Simulation summary

[GGA-PBE] W2Nb in I4/mmm, ε_biax = +1.6% in the (001) plane, all other strains zero: electronic density of states near the Fermi level (within about 0.2 eV) = 0.433 states/eV per atom, average in-plane stress (tensile positive) = 8.895 GPa
[GGA-PBEsol] CuPtCoFe5 in P4/mmm: electronic density of states near the Fermi level (within about 0.2 eV) = 0.880 states/eV per atom, spin polarization near the Fermi level = -44.98 %, maximum atom-resolved spin moment = 2.574 Bohr magnetons
[DFT-LDA] Pt2Fe3 in P4/mmm: electronic density of states near the Fermi level (within about 0.2 eV) = 1.272 states/eV per atom, spin polarization near the Fermi level = -20.21 %, maximum atom-resolved spin moment = 2.929 Bohr magnetons
[DFT-LDA] hcp Co in P63/mmc, at 15 GPa: electronic density of states near the Fermi level (within about 0.2 eV) = 0.948 states/eV per atom, spin polarization near the Fermi level = -35.62 %, maximum atom-resolved spin moment = 1.532 Bohr magnetons; vs measured: Co (P63/mmc) at ambient pressure: ordered moment 1.72 μB (for Co, 0 K, neutron diffraction)
[DFT-LDA] PtMoSi in F-43m: electronic density of states near the Fermi level (within about 0.2 eV) = 1.316 states/eV per atom, ⟨vF⟩ = 2.389 10⁵ m/s
[r²SCAN] AlNbTiC in P-3m1, uniaxial strain ∥ [0001]: +2.4%: electronic density of states near the Fermi level (within about 0.2 eV) = 0.285 states/eV per atom, E_strain = 6.496 meV per atom, uniaxial tensile stress (negative in compression) = 6.239 GPa
[GGA-PBEsol] Mn2LaSi2 in I4/mmm: electronic density of states near the Fermi level (within about 0.2 eV) = 0.586 states/eV per atom, spin polarization near the Fermi level = -2.04 %, maximum atom-resolved spin moment = 1.756 Bohr magnetons; vs measured: ordered moment 2.4 μB (for Mn, 2 K, neutron diffraction)
[r²SCAN+SOC] Sn3SiGe4 in P-43m (remark: doubtful): electronic density of states near the Fermi level (within about 0.2 eV) = 0.012 states/eV per atom
[WC] MoVN2 in P-6m2: electronic density of states near the Fermi level (within about 0.2 eV) = 0.478 states/eV per atom, ⟨vF⟩ = 4.203 10⁵ m/s
[r²SCAN+rVV10] MnAsTe3 in C2/m: electronic density of states near the Fermi level (within about 0.2 eV) = 0.306 states/eV per atom, maximum atom-resolved spin moment = 3.384 Bohr magnetons
[PW91] FeLaO2S in P4/mmm: electronic density of states near the Fermi level (within about 0.2 eV) = 0.628 states/eV per atom, spin polarization near the Fermi level = -62.13 %
[GGA-PBEsol] TiTaNbRu3 in Amm2, -3.6% biaxial strain in the (010) plane: electronic density of states near the Fermi level (within about 0.2 eV) = 0.818 states/eV per atom, E_strain = 49.42 meV per atom, average in-plane stress (tensile positive) = -14.96 GPa